Calculated properties

Formula & Symmetry & Case & Theory & Remark & Result & experiment \\
\hline
Ti2V2O7 & Fd-3m, no. 227 & - & CHGNet 0.3.0 (machine-learned potential) & - & lowest ω_opt(Γ) (< 0 if imaginary) -217.2 cm^-1 & - \\
InGaAl2Sb4 & P222 & - & WC & - & D(E) averaged from about 0.2 eV below to about 0.2 eV above EF 0.371 states/eV per atom & - \\
MnCo & P3m1, no. 156 & (10-10)-plane biaxial strain: +2.4% & PBEsol+SOC & - & theoretical VBM–CBM gap 0.00 eV & - \\
L21 SnPd2Mn & - & - & DFT (r2SCAN) & - & heat of formation -0.54 eV atom⁻¹ & - \\
Y4Hf3 & I4/mmm & - & PET-OMat-S (machine-learned potential) & without LO-TO splitting & ω_max(Γ) 118 cm^-1 & - \\
BaLa2Nb2O9 & I4/mmm & - & hybrid DFT (HSE06) & - & a 3.971 Å; cell parameter along the c axis 25.09 Å; mass density 6.254 g/cc; mean NN distance 2.116 Å; shortest O–X distance (X in the first shell) 1.825 Å; maximum distance from O to its first-shell neighbors 2.343 Å & - \\
Sc5CN4 & I4/m, no. 87 & - & WC & - & D(E) averaged from about 0.2 eV below to about 0.2 eV above EF 0.307 states/eV per atom & - \\
alpha-cristobalite GeO2 & P41212 & -2.4% uniaxial strain along [110] & DFT (LDA) & - & average volume per atom 13.6 Å³ per atom & unstrained GeO2 (P42/mnm): volume 9.22 Å³/atom (diffraction) \\
Gd2NBi & P4/nmm & - & hybrid DFT (HSE06) & doubtful: it includes the strain energy of another functional's geometry & heat of formation -1.33 eV atom⁻¹ & - \\
BiZnPd5 & P4/mmm, no. 123 & - & DFT-PBEsol & - & D(E) averaged from about 0.2 eV below to about 0.2 eV above EF 0.522 states/eV per atom; Voigt–Reuss–Hill shear modulus 49.16 GPa; E_Hill 132.9 GPa; C11 187.2 GPa; C12 121.3 GPa; C13 135.2 GPa & - \\
In2K3Br5 & I4/mmm, no. 139 & (100)-plane biaxial strain: -1.2% & GW (G0W0@r²SCAN) & - & theoretical VBM–CBM gap 2.98 eV & - \\
bilayer strontium ruthenate (Sr3Ru2O7) & I4/mmm, no. 139 & - & DFT (r2SCAN) & - & heat of formation -2.27 eV atom⁻¹ & - \\